Calculated properties

Compound	Symmetry	System	Functional	Calculated band gap [eV]	measured
In2GaBAs4	I-4	-2% biaxial strain in the (100) plane	HSE06@PBE	1.1	-
Ni4FeRu3	R-3m, No. 166	-	RPBE	0.0	-
atokite (Pd3Sn)	-	under uniaxial strain of -0.5% in the [111] direction	DFT-PBEsol	0.0	-
ordered CdAl1.5In0.5Se4	C2, No. 5	-	DFT-PBE	1.8	-
WReSe4	P21/m, No. 11	-	rev-vdW-DF2	0.0	-
rutile germanium(IV) oxide	-	-	HSE06@PBE	3.8	band gap = 4.68 eV (rutile, 10 K, optical absorption)
ordered Cs0.5K0.5H	R-3m, No. 166	-	DFT (LDA)	2.1	-
ordered CdSe0.5Te0.5	P3m1, No. 156	+3% isotropic strain within the (0001) plane	DFT-HSE06	0.9	-